Calculated properties

CoNiO2 (P2/m), -3% (010) biaxial strain, out-of-plane dimension fixed / DFT (PBE) (remark: doubtful: the run may have ended in a false, metastable or unconverged electronic or spin state) / density of states N(E) averaged over approximately EF ± 0.4 eV 0.836 states/eV per atom / strain energy per atom 25.54 meV atom⁻¹
TaWN2 (P4/mmm) / DFT (r2SCAN) / formation enthalpy -0.36 eV per atom
BaBi2HfO6 (R32), under an applied pressure of 6 GPa / DFT (PBEsol) / calculated energy gap 0.25 eV
wurtzite indium(III) nitride / B3LYP / calculated minimum direct band gap 1.001 eV; vs measured: band gap = 0.7 eV (photoluminescence)
Mn3AlGe (Pm-3m), under an applied pressure of 10 GPa / DFT (r2SCAN) / cell volume per atom 17.1 Å³/atom
ZnN2H4S (P21) / DFT (LDA) / directionally averaged hole effective mass (harmonic mean) 0.661 m_0
ZnCr2O4 (Fd-3m) / r2SCANh (remark: not the ground state) / magnetic moment 0.86 μ_B/atom
SiSn (Pm-3m) / MACE-MPA-0 (machine-learned potential) / cell volume per atom 21.4 Å³/atom
L12 Cu3Ag, (001) plane strained biaxially by +2% / DFT (r2SCAN) / avg. Fermi velocity vF 9.069 10⁵ m/s / strain energy per atom 3.495 meV atom⁻¹ / mean in-plane stress σ∥ (positive = tensile) 2.090 GPa
indium(III) phosphate (InPO4) (P3_121) / MACE-MPA-0 (machine-learned potential) / minimum optical phonon frequency ω_min at the Γ point (imaginary modes negative) 35.89 cm⁻¹
Zr3GeO8 (Amm2) / DFT (PBEsol) (remark: doubtful: it includes the strain energy of another functional's geometry) / formation enthalpy -2.96 eV per atom
PbZnSeTe (R3m) / DFT (PBE) / CBM effective mass 0.45 m_0
Si7Ge (P-43m) / DFT (PBEsol) / modulus of rigidity (Hill average) 60.26 GPa / Young's modulus E in the Hill approximation 148.0 GPa / C11 151.4 GPa / C12 60.19 GPa / C44 72.64 GPa
antimony tritelluride (Sb2Te3) (R-3m), under uniaxial strain of -1.5% in the [11-20] direction / DFT (LDA) / strain energy per atom 1.234 meV atom⁻¹ / σ_uniaxial (tensile > 0) -0.849 GPa
PdNi (C2/m) / MACE-MPA-0 (machine-learned potential) / cell volume per atom 13.3 Å³/atom
MgHgZn2S4 (P3m1) / SCAN / calculated minimum direct band gap 1.307 eV
K2CdZnP2 (P-6m2) / DFT (r2SCAN) / C13 10.85 GPa / C33 41.29 GPa / C44 16.83 GPa / Poisson's ratio (Voigt–Reuss–Hill average) 0.224 / isotropic aggregate VP 4.553 km s⁻¹ / polycrystalline shear wave velocity 2.717 km s⁻¹
BST 50/50 (BaSrTi2O6) (Amm2) / PET-OMat-S+D3(BJ) (machine-learned potential) / cell volume per atom 12.6 Å³/atom
Na2CuNbO4 (P-6m2) / AM05 / density of states N(E) averaged over approximately EF ± 0.2 eV 0.207 states/eV per atom
Mg8Se2Te3S3 (Pm) / MACE-MPA-0 (machine-learned potential) (remark: without LO-TO splitting) / highest optical phonon frequency at Γ 325 cm⁻¹
lithium calcium orthosilicate (Li2CaSiO4) (P3_121), under uniaxial strain of +2.4% in the [0001] direction / PET-OMat-S (machine-learned potential) / cell volume per atom 11.1 Å³/atom; vs measured: unstrained Li2CaSiO4 (I-42m): volume = 10.33 Å³/atom (diffraction)
Pb4S3Te (R-3m) / DFT (PBEsol) / formation enthalpy -0.50 eV per atom
Cu3ZnS4 (P3m1) / DFT (r2SCAN) / formation enthalpy -0.43 eV per atom
ZrMoSiGe (Pmmm) / DFT (PBE) / density of states N(E) averaged over approximately EF ± 0.2 eV 0.576 states/eV per atom / avg. Fermi velocity vF 5.280 10⁵ m/s
Ca2MgPbGe2 (I-4) / DFT (PBE) / formation enthalpy -0.29 eV per atom
potassium hydrogen fluoride (KHF2) (I4/mcm), under uniaxial strain of +1.5% in the [100] direction / DFT (LDA) / CBM effective mass 0.56 m_0
SnSi3 (R3m), under uniaxial strain of +0.5% in the [11-20] direction / DFT (PBEsol) / average lateral strain -0.113 %
MoCo (R-3m) / DFT (r2SCAN) (remark: not the ground state) / magnetic moment 0.80 μ_B/atom
SiGe (R3m) / PET-OMat-S (machine-learned potential) / cell volume per atom 22.0 Å³/atom
rock-salt scandium mononitride, under uniaxial strain of +1.5% in the [001] direction / DFT (PBEsol) / minimum optical phonon frequency ω_min at the Γ point (imaginary modes negative) 251.1 cm⁻¹
In2Al3As5 (R3m), -4.5% (0001) biaxial strain, out-of-plane dimension fixed / DFT (PBEsol) / directionally averaged hole effective mass (harmonic mean) 0.182 m_0 / strain energy per atom 55.24 meV atom⁻¹ / mean in-plane stress σ∥ (positive = tensile) -8.639 GPa
vacancy-ordered double perovskite Cs2TeCl6 (Fm-3m) / DFT (LDA) (remark: without LO-TO splitting) / highest optical phonon frequency at Γ 282 cm⁻¹; vs measured: highest zone-centre phonon = 289 cm⁻¹ (single crystal, Raman)